Benchmark for Tb2Mg3Ni2 (Cmmm)

Volume. In the lab it is 22.04 Å³/atom (295 K, diffraction). Calculations give 21.83 Å³/atom with DFT (PBE) and 21.44 Å³/atom with DFT (r2SCAN).